Q: What does PBEsol give for Mg4SnSe5 [Immm] (remark: doubtful)?
A: The static ε_r is 34.0.

Q: What does r2SCAN give for MgCrO2 [P4/mmm, #123] (remark: not the ground state)?
A: The volume per atom is 9.9 Å³ per atom.

Task: estimate the HSE06 result for SrNi2Ga3 [P6/mmm, #191].
Answer: D(E) averaged from about 0.2 eV below to about 0.2 eV above E_F 0.532 states/eV per atom

Task: estimate the r2SCAN result for Mg2Sn2P3As [C2] (+0.75% biaxial strain in the (001) plane).
Answer: energy difference ΔE with respect to the unstrained lattice 0.882 meV atom⁻¹ and average in-plane stress (tensile positive) 0.732 GPa

Q: What does AM05 give for Rb2GeClBr3 [Immm, #71]?
A: The computed VBM–CBM gap is 1.20 eV.

Q: What does LDA give for SrAg2GaAl [Imm2, #44]?
A: The volume per atom is 20.7 Å³ per atom.

Q: What does r2SCAN give for MgPb2SnSe4 [C2/m] (at 2 GPa) (remark: without LO-TO splitting)?
A: The highest phonon wavenumber at q = 0 (without LO–TO splitting) is 206 cm⁻¹.

Q: What does HSE06 give for TiMo3 [Fm-3m, #225]?
A: The E_f is -0.07 eV per atom.

Task: estimate the r2SCAN result for Zn2SnO4 [I-42d, #122].
Answer: volume per atom 12.7 Å³ per atom

Task: estimate the LDA result for NiCuAl [Imm2, #44].
Answer: volume per atom 11.3 Å³ per atom

Measurements on unstrained PtSe2 (P-3m1) find a volume of 20.18 Å³/atom (diffraction).
Q: What does rVV10 give for sudovikovite (PtSe2) (+1% uniaxial strain along [11-20])?
A: The volume per atom is 21.8 Å³ per atom.

Q: What does r2SCAN give for CuCdAs [P63mc] (on the lattice of CuZnAs)?
A: The average nearest-neighbor distance ⟨d_NN⟩ is 2.419 Å and the average Cd-site bond length (7 nearest neighbors) is 2.644 Å.

Task: estimate the PBEsol result for Hf2MoAl3 [R-3m, #166] (remark: without LO-TO splitting).
Answer: highest phonon wavenumber at q = 0 (without LO–TO splitting) 490 cm⁻¹

Task: estimate the HSE06 result for ZrPd3Au2 [Cmmm, #65] (+2% biaxial strain in the (001) plane, other dimensions held).
Answer: computed VBM–CBM gap 0.00 eV

When unstrained SiC (21-layer polytype, R3m) is measured, the band gap is 2.85 eV (the lowest indirect exciton gap, at an unstated temperature).
Q: What does PBEsol give for 21R-SiC (+3.6% uniaxial strain along [1-100], other dimensions held)?
A: The computed VBM–CBM gap is 1.53 eV.

Task: estimate the WC result for CaZn5Te6 [P3m1, #156] (remark: doubtful: it includes the strain energy of another functional's geometry).
Answer: E_f -0.52 eV per atom

Q: What does HSE06 give for Pb3CdS2Se2 [R3m, #160] (-1.5% uniaxial strain along [11-20])?
A: The average transverse strain is 0.558 %.

Task: estimate the rVV10 result for InGa2TeSe2 [P3m1] (+3.6% biaxial strain in the (0001) plane, other dimensions held).
Answer: frequency of the lowest Γ-point optical mode (negative values denote imaginary frequencies) 13.09 cm⁻¹

Q: What does PET-MAD-S 1.6 (machine-learned potential) give for GaAl2N2Sb [Cm, #8]?
A: The compression modulus is 125 GPa.

Q: What does PBEsol give for AgPtNiZn [I-4m2, #119] (on the lattice of MgPtNiZn)?
A: The D(E) averaged from about 0.2 eV below to about 0.2 eV above E_F is 0.526 states/eV per atom, the Fermi-surface average of v_F is 5.241 10⁵ m/s, the highest spin moment of any atom is 0.000 μB, the directionally averaged bare plasma frequency is 6.070 eV, the Drude plasma frequency for light polarized in the basal plane is 5.739 eV and the Drude plasma frequency for light polarized along c is 6.684 eV.

Task: estimate the MS0 result for PtPd3 [P-6m2, #187].
Answer: E_f 0.01 eV per atom

Task: estimate the r2SCAN result for Cu2AuIn2 [P3m1] (on the lattice of Ni2AuIn2).
Answer: room-temperature resistivity 6.5 μΩ·cm

Task: estimate the PBEsol+D3 result for SrMg2AsP [P-3m1, #164] (2 + 2 superlattice).
Answer: E_f -1.03 eV per atom

Q: What does rVV10 give for W2Se3Te [P3m1] (+3% biaxial strain in the (0001) plane)?
A: The energy difference ΔE with respect to the unstrained lattice is 22.36 meV atom⁻¹ and the average in-plane stress (tensile positive) is 5.051 GPa.